Gd(OH)2Cl (space group Pnma) by r²SCAN+rVV10 → cell volume per atom 11.9 Å³ per atom; vs observed: Gd(OH)2Cl (P21/m): volume = 12.16 Å³/atom (293 K, diffraction)
BaSm2Ti3O10 (space group Cmcm) by r²SCAN → cell volume per atom 12.9 Å³ per atom
Hg3In4I4 (space group P-1) by r²SCAN+rVV10 → cell volume per atom 34.0 Å³ per atom
Li9Mg3(PO4)4F3 (space group P6_3) by r²SCAN → cell volume per atom 9.8 Å³ per atom
Cs2NaCrH6 (space group P-3m1) by r²SCAN → cell volume per atom 19.6 Å³ per atom
MgMn2(PO4)2 (space group C2) by r²SCAN+U → cell volume per atom 11.6 Å³ per atom
NiHf2S4 (space group Fd-3m) by r²SCAN → cell volume per atom 19.0 Å³ per atom
ZnNi2O4 (space group I41/a) by r²SCAN+U → cell volume per atom 9.8 Å³ per atom
Cs5Au2HCl (space group Cmcm) by r²SCAN+rVV10 → cell volume per atom 38.8 Å³ per atom
BaLaMg2 (space group P4/mmm) by r²SCAN → cell volume per atom 36.5 Å³ per atom
ZrCuSn (space group P63/mmc) by r²SCAN → cell volume per atom 18.6 Å³ per atom
Ba2AlGeP (space group P2_1/m) by r²SCAN+rVV10 → cell volume per atom 32.4 Å³ per atom
Bi2ZnO5 (space group Pbca) by r²SCAN → cell volume per atom 13.9 Å³ per atom
La2SbP (space group P4/mmm) by r²SCAN+rVV10 → cell volume per atom 31.4 Å³ per atom
YGa3 (space group P6_3/mmc) by r²SCAN → cell volume per atom 19.2 Å³ per atom
Ca6Rh2N (space group P2_1/c) by r²SCAN → cell volume per atom 25.1 Å³ per atom